First-principles data

Q: What does r²SCAN+rVV10 give for Au2CSe (P-1)?
A: The total magnetic moment per atom is 0.0 μB/atom.

Q: What does r²SCAN give for Fe6GeSi (P4/mmm)?
A: The calculated density is 7.77 g/cm3, the energy above the convex hull of competing phases is 40 meV atom⁻¹, the crystal binding energy relative to isolated atoms is 4.67 eV atom⁻¹ and the density of states at the Fermi energy is 0.72 per eV per atom.

Q: What does r²SCAN give for rock-salt ZrN (100)?
A: The surface energy is 1.6 J/m^2.

Task: estimate the G0W0 from r²SCAN result for Cs4Pb8Sn (I4mm) (start: r²SCAN).
Answer: minimum direct gap from r²SCAN-based G₀W₀ 1.72 eV and direct QP gap minus fundamental QP gap (G_0W_0 from r2SCAN) 0.40 eV

Q: What does r²SCAN give for Fe4GeSi4 (P4mm)?
A: The shear modulus G is 132 GPa and the Young's modulus is 330 GPa.

Task: estimate the r²SCAN result for V2AuGe (P4) (remark: the magnetic order is undecided).
Answer: maximum local moment m_max 2.43 μ_B, magnetisation μ_0M 0.07 T and absolute value of the spin polarization at E_F 1 %

Task: estimate the r²SCAN result for Zr2SiO6 (P-1).
Answer: calculated minimum direct band gap 4.61 eV

Q: What does r²SCAN+rVV10 give for In3NbS6 (P1)?
A: The V/N is 22 Å^3/atom.

Q: What does r²SCANh give for Ruddlesden–Popper Sr3Ti2O7 (I4/mmm)?
A: The calculated band gap E_g is 3.2 eV.
In experiments on it, the band gap is 3.44 eV (powder, 295 K, diffuse reflectance).

Q: What does r²SCAN give for HgSiS2F6 (11-1) (P-1) (remark: perhaps lowered by a distortion)?
A: The surface energy is 0.2 J/m^2.

Q: What does r²SCAN+U give for Mn2Zr3O8 (P4332)?
A: The calculated density is 4.81 g/cm3 and the energy above the convex hull of competing phases is 61 meV atom⁻¹.

Task: estimate the r²SCAN result for Gd4O5 (P2).
Answer: calculated band gap E_g 0.4 eV